## gallium aluminum oxide GaAlO₃ [R3̄]
WC results
calculated band gap: 3.91 eV
experiment: GaAlO3 (alloy, R-3c): band gap 6.45 eV (film, XPS energy-loss onset)

## sodium lithium sulfide Na₃LiS₄ [P3m1], +2% (0001) biaxial strain
r²SCAN0 results
remark: doubtful: the k-points may have missed a band edge, or a crossing of bands
calculated band gap: 3.42 eV

## Zr₃Si₃N₈ [P6̄]
PBEsol results
calculated band gap: 2.04 eV

## PZT 50/50 (Pb₂ZrTiO₆) [Pmm2]
HSE06 results
calculated band gap: 3.47 eV

## AuHO [Aem2], -2.4% (100) biaxial strain
PBE+D3(BJ) results
calculated band gap: 0.19 eV

## indium gallium selenide InGaSe₂ [P3m1]
HSEsol results
calculated band gap: 1.04 eV

## ruthenium iron sulfide RuFeS₄ [P2/m], +1.5% (010) biaxial strain
GW (G₀W₀@PBEsol) results
calculated band gap: 0.55 eV

## SiC [P3m1]
GW (G₀W₀@PBE) results
calculated band gap: 2.59 eV
experiment: SiC (α (wurtzite), P63mc): band gap 3.3 eV (indirect)

## MnPSe3 [R-3], at 8 GPa
HSE06 results
calculated band gap: 1.42 eV
experiment: MnPSe3 (R-3) at ambient pressure: optical gap 2.5 eV

## palladium nickel silicide PdNiSi₂ [P2₁], -1.5% strain applied along the [001] axis
LDA results
calculated band gap: 0.00 eV

## KCu2NbSe4 [Ama2], -2.4% biaxial strain in the (001) plane
r2SCAN results
calculated band gap: 1.61 eV

## pyrite-type SnO2 [Pa-3], at 8 GPa
HSE06@PBE results
calculated band gap: 2.61 eV
experiment: SnO2 (tetragonal, P42/mnm) at ambient pressure: band gap 3.6 eV

## tin lead silicide SnPbSi [Pm], same cell size and shape as SnGeSi
PBE results
calculated band gap: 0.00 eV

## intermetallic LiZn₂Tl [I4/mmm]
PBEsol results
calculated band gap: 0.00 eV

## hafnium molybdenum ruthenium nitride HfMoRu₂N₂ [P4mm]
r2SCAN results
calculated band gap: 0.00 eV

## As [C2/m]
PBE+D3 results
calculated band gap: 0.00 eV
experiment: As (amorphous): band gap 1.18 eV (300 K)